Computed values

We ran DFT (r2SCAN) on the (100) facet of PdAuAgIn (No. 119) (6.2-Å-thick slab) and found that its N(E) within ~0.2 eV of EF is 0.341 states/eV per atom.
We ran DFT (PBEsol) on an Au_Ag center in SrAg3Se3 (No. 148) (1-in-12 replacement) and found that its substitution energy is 0.34 eV.
When a Ge_P center (site 4 of 8) in Ta3Nb5P8 (No. 8) (1-in-16 replacement) is calculated with hybrid DFT (HSE06), the N(E) within ~0.4 eV of EF is 0.187 states/eV per atom.
When the (10-10) facet of Zn6Se5Te (No. 157) (12.1-Å-thick slab) is calculated with DFT (r2SCAN), the E_vac − E_VBM is 5.89 eV.
When a S_Br center in a sheet of CdMn2Br6 (1-in-24 replacement) is calculated with DFT (r2SCAN), the substitution energy is 1.74 eV.
We ran HSEsol on the (10-10) facet of Sr2PtIn6 (No. 164) (17.1-Å-thick slab) (remark: doubtful: it includes the strain energy of another functional's geometry) and found that its E_surf is 0.62 J/m².
When a neutral Ti-on-Ta antisite in TiTa2NbMo4 (R-3m) (32-atom cell, from the pure elements) is calculated with hybrid DFT (HSE06) (remark: doubtful: it includes the strain energy of another functional's geometry), the defect formation enthalpy ΔHf is 0.61 eV.
We ran DFT (r2SCAN) on a P_S center in CuAlSSe (No. 9) (1-in-10 replacement) and found that its a-axis lattice constant is 7.713 Å, its b lattice parameter is 7.719 Å, its c lattice constant is 6.604 Å, its average bond length at the dopant site (4 nearest neighbors) is 2.262 Å and its change in average atomic volume is 0.397 %.
We ran DFT (r2SCAN) on the (010) facet of CaMnF6 (No. 12) (14.3-Å-thick slab) and found that its E_vac − E_VBM is 8.11 eV.
When RbAgI2 (No. 119) is calculated with DFT (LDA) (remark: doubtful: it includes the strain energy of another functional's geometry), the heat of formation is -1.09 eV/atom.
We ran DFT (PBEsol) on K2SiAs2 (Ibam) and found that its G_VRH is 11.12 GPa, its Young's modulus (Voigt–Reuss–Hill average) is 28.80 GPa, its Hill-averaged Poisson ratio is 0.294, its vL (polycrystal) is 3.606 km s⁻¹, its transverse wave speed cT in a polycrystalline solid is 1.946 km s⁻¹ and its Debye temperature derived from elastic moduli is 210.6 K.
We ran DFT (PBEsol) on the (110) facet of Ca4Au5In (No. 123) (5.0-Å-thick slab) and found that its vacuum work function is 2.98 eV.
When the (001) facet of HfTi2V2N5 (No. 139) (10.6-Å-thick slab) is calculated with hybrid DFT (HSE06), the N(E) within ~0.2 eV of EF is 0.489 states/eV per atom.
When the (10-10) facet of Zr3PtCu2Al3 (No. 189) (11.4-Å-thick slab) is calculated with r2SCAN+SOC, the N(E) within ~0.2 eV of EF is 0.597 states/eV per atom.
When Ca2Rh3Ni (No. 166) is calculated with DFT (PBEsol), the N(E) within ~0.4 eV of EF is 0.958 states/eV per atom.
When SrRh2SiAs (No. 107) is calculated with DFT (PBEsol), the elastic constant C33 is 110.9 GPa, the elastic constant C44 is 72.81 GPa, the Hill-averaged Poisson ratio is 0.235, the vL (polycrystal) is 4.960 km s⁻¹, the transverse wave speed cT in a polycrystalline solid is 2.917 km s⁻¹ and the Debye temperature derived from elastic moduli is 368.3 K.
We ran DD-r2SCANH on a neutral V_Se center (site 1 of 6) in Ga3AlTeSe3 (No. 156) (calculated in a cell of 64 atoms) (remark: doubtful: the cell, or its vacuum, may be too small for this result) and found that its computed maximum gap around the Fermi energy is 1.610 eV and its computed HOMO-LUMO energy gap ΔEHL is 1.610 eV.
When the (001) surface of MgScGa (Pnma) (12.5 Å film) is calculated with DFT (r2SCAN), the mean nearest-neighbour (NN) spacing is 2.764 Å, the slab thickness between the outermost nuclei is 11.60 Å and the separation of the closest pair of atoms is 2.671 Å.
We ran r2SCAN+D3(BJ) on GaAlS3 (No. 36) and found that its electron effective mass m* is 0.46 m₀.
When the (100) surface of LaMnFeSi2 (I-4m2) (5.9 Å film) is calculated with DFT (r2SCAN), the vacuum work function is 3.69 eV.
When a Cu_Ag center in Zr2AgIn (No. 123) (1-in-8 replacement) is calculated with DFT (r2SCAN), the N(E) within ~0.4 eV of EF is 0.761 states/eV per atom.
When HgZn2Se2Te (No. 156) is calculated with r2SCAN+rVV10, the heat of formation is -0.52 eV/atom.
When Se substituting for P in BaIrP (P213) (1 in 8) is calculated with DFT (r2SCAN), the N(E) within ~0.4 eV of EF is 0.264 states/eV per atom.
When monoclinic Cu2SiS3 (No. 9) is calculated with mBJ, the computed bandgap energy is 1.83 eV. In the lab, it shows a band gap of 2.56 eV (powder).
We ran DFT (r2SCAN) on a neutral O interstitial in WCr3 (Fm-3m) (32-atom cell, W-rich) (remark: doubtful: a missing or small moment may come from starting with too little spin, or none) and found that its defect formation enthalpy ΔHf is -0.72 eV.
We ran hybrid DFT (HSE06) on the (11-20) facet of Sc4Ag2ZnGa (No. 166) (7.1-Å-thick slab) and found that its vacuum work function is 3.90 eV.
We ran DFT (r2SCAN) on tungsten diarsenide (No. 12) and found that its a-axis lattice constant is 9.076 Å, its b lattice parameter is 3.349 Å, its c lattice constant is 7.711 Å, its density is 10.86 g/cm3, its mean nearest-neighbour (NN) spacing is 2.543 Å and its β angle of the conventional unit cell is 119.4 °. Measurements on it find a = 9.085, b = 3.318, c = 7.69 Å (powder, X-ray diffraction, on the paper's own axes).
We ran DFT (PBEsol) on the (001) facet of PtCu4 (No. 87) (7.4-Å-thick slab) and found that its E_surf is 1.90 J/m².
We ran DFT (PBEsol) on a Pb_Cd center in zinc-blende cadmium selenide (No. 216) (1-in-16 replacement) and found that its substitution energy is 0.82 eV.
When the (001) facet of Sc6Rh5Ge (No. 71) (20.5-Å-thick slab) is calculated with DFT (LDA), the vacuum work function is 3.45 eV.
We ran DFT (r2SCAN) on a Hf_Zr center in Zr2PbO2 (No. 139) (25% Hf doping) and found that its N(E) within ~0.4 eV of EF is 0.411 states/eV per atom.
When a neutral V_Ra center in RaSr2F6 (No. 139) (calculated in a cell of 36 atoms) is calculated with rMS-RPBEl, the computed maximum gap around the Fermi energy is 6.986 eV and the computed HOMO-LUMO energy gap ΔEHL is 0.000 eV.